Computed values

As measured, CoAl (Pm-3m) has a Debye temperature of 630 K (calorimetric, adiabatic low-temperature calorimetry). At the PET-OMat-S (machine-learned potential) level, cobalt monoaluminide (space group P2_13) shows a v_L (polycrystal) of 6.541 km s⁻¹, a transverse wave speed c_T in a polycrystalline solid of 3.452 km s⁻¹ and a Debye temperature from elastic constants of 500.1 K.

According to r2SCAN meta-GGA, Ba2MgAg3Sn4 (space group P-4m2) has an average DOS within approximately ±0.4 eV of the Fermi level of 0.405 states/eV per atom.